DFT results

ZrNb2ReS8 (P3m1), +0.8% biaxial strain in the (0001) plane / HSE06+D3(BJ) / density of electronic states g(E) within roughly 0.4 eV on either side of the Fermi level: 0.304 states/eV per atom / near-EF spin polarization: -33.55 % / largest on-site spin moment: 0.531 μB / elastic strain energy: 1.911 meV atom⁻¹ / mean in-plane stress σ∥ (positive = tensile): 2.054 GPa
rhombohedral ordered Mg0.8Hg0.2S0.4Se0.6 (R3m), +1.2% shear deformation between [11-20] and [0001] / PBEsol / lowest Γ-point phonon frequency excluding acoustic modes (imaginary reported as negative): 21.65 1/cm
cubic IrRuMnNb (F-43m), biaxially strained by +1% in the (111) plane / PBEsol / atomic volume: 14.8 Å³ per atom
tetragonal GaKTe2 (I-42d) / r2SCAN (remark: without LO-TO splitting) / highest-frequency Γ mode without LO–TO splitting: 212 1/cm
cubic TiCs2TeO6 (Fm-3m) / HSE06 / strong-absorption edge at α = 10 × 10⁴ cm⁻¹: 3.417 eV / optical reflectivity at a wavelength of 589 nm: 16.59 % / refractive index at 589 nm: 2.374 / optical extinction coefficient at a wavelength of 589 nm: 0.000 / refractive index at 193 nm: 1.608 / optical extinction coefficient at a wavelength of 193 nm: 0.480
tetragonal MnBaAs (P4/nmm) / BEEF-vdW / atomic volume: 27.3 Å³ per atom
monoclinic NaYO2 (C2/m) / r2SCAN+D3(BJ)-ATM / formation energy: -3.09 eV/atom
CrMoNi8 (P4/m) / LDA / atomic volume: 10.5 Å³ per atom
tetragonal CuAgY2 (P4/mmm) / r2SCAN / atomic volume: 22.4 Å³ per atom
trigonal Zn5CdS4Se2 (P3m1), +2.25% shear deformation between [0001] and [11-20] / PBEsol / elastic strain energy: 0.789 meV atom⁻¹ / shearing stress (τ): 0.533 GPa
bcc niobium, biaxially strained by +2% in the (001) plane / PBEsol / density of electronic states g(E) within roughly 0.2 eV on either side of the Fermi level: 1.536 states/eV per atom / average band velocity magnitude at EF: 5.451 10⁵ m/s / Drude plasma energy ħω_p averaged over directions: 9.213 eV / ħω_p,ab: 9.073 eV / c-axis Drude plasma frequency: 9.487 eV / ⟨ρλ⟩ (orientational average): 3.903 10⁻¹⁶ Ω m²; vs measured: unstrained Nb (Im-3m): plasma energy 7.91 eV (from infrared Drude fit, optical), product of resistivity and mean free path 3.7 10⁻¹⁶ Ω m² (the empirical constant of Goodman and Kuhn)
tetragonal In2SbS (P4/mmm) / PBEsol / theoretical band-gap energy: 0.00 eV
rhombohedral CuV3Hf2 (R-3m), with the lattice vectors of Hf2V3Pt / HSE06 / theoretical band-gap energy: 0.00 eV
monoclinic ordered In0.5Ga0.5S (C2/c) / PBEsol / polycrystalline shear wave velocity: 1.562 km s⁻¹ / elastic Debye temperature θD: 181.9 K
tetragonal ZnPt2Sc3 (P4/mmm) / PET-OMat-S (machine-learned potential) / elastic tensor component C44: 53.31 GPa / Poisson's ratio νH in the Hill approximation: 0.318 / speed of sound (longitudinal, polycrystalline): 4.336 km s⁻¹ / polycrystalline shear wave velocity: 2.241 km s⁻¹ / elastic Debye temperature θD: 283.6 K
orthorhombic ThCa2TeS3 (Amm2) / HSE06 / theoretical band-gap energy: 2.28 eV
hexagonal Ag3Cu2La (P6/mmm), with the lattice vectors of LaPt2Ag3 / HSE06 / density of electronic states g(E) within roughly 0.2 eV on either side of the Fermi level: 0.440 states/eV per atom
tetragonal Bi2TmS4Br (P4/mmm) / MACE-MPA-0 (machine-learned potential) / formation energy: -0.92 eV/atom
PtPdIn (C2/m) / r2SCAN / formation energy: -0.53 eV/atom
tetragonal MgCs2SiTe4 (I-42m) / DD-r2SCANH / theoretical lowest direct bandgap: 3.070 eV
cubic Sc2MgO4 (Fd-3m) / r2SCAN / theoretical density: 3.522 g/cc / nearest-neighbor distance averaged over all atoms: 2.052 Å / lattice parameter a: 8.760 Å / mean interatomic distance between scandium and its 6 nearest neighbouring atoms: 2.118 Å
cubic silicon tetrabromide (I-43m) / HSE06+D3 / theoretical band-gap energy: 5.62 eV
orthorhombic ordered Cd0.6Hg0.4S0.8Te0.2 (Imm2), biaxially strained by +1.5% in the (100) plane / r2SCAN (remark: without LO-TO splitting) / highest-frequency Γ mode without LO–TO splitting: 265 1/cm
orthorhombic PbCdAu2S2Se2 (Fmm2) / HSE06 / atomic volume: 26.6 Å³ per atom
rhombohedral IrCa2B (R3m) / SevenNet-l3i5 (machine-learned potential) (remark: without LO-TO splitting) / highest-frequency Γ mode without LO–TO splitting: 499 1/cm
tetragonal Cs5HBr4 (I4/m) / HSE06 / theoretical band-gap energy: 3.97 eV
orthorhombic In3ScO6 (Pmn21) / r2SCAN / electron effective mass m*: 0.24 mₑ
orthorhombic Al2GaTi3 (Cmmm) / r2SCAN / atomic volume: 15.8 Å³ per atom
Sr2PtRh3 (R-3m) / PBEsol / lowest Γ-point phonon frequency excluding acoustic modes (imaginary reported as negative): 92.30 1/cm / phonon-limited basal-plane resistivity at room temperature: 35.95 micro-ohm cm / e-ph resistivity at room temperature (I ∥ c): 28.00 micro-ohm cm / total EPC strength λ: 0.535 / average distance an electron travels between collisions at room temperature: 5.718 nm
hexagonal Sr3Ba3As4P2 (P-62m) / LDA / theoretical lowest direct bandgap: 0.529 eV
tetragonal silver aluminum telluride (P-4m2) / SG4 (remark: doubtful) / static k value: 11.3
SrCaBr2 (R-3m), +3% uniaxial strain along [1-100] / BLYP / density of electronic states g(E) within roughly 0.2 eV on either side of the Fermi level: 0.513 states/eV per atom / average band velocity magnitude at EF: 3.276 10⁵ m/s / elastic strain energy: 1.584 meV atom⁻¹ / axial stress under uniaxial loading (tensile positive): 0.423 GPa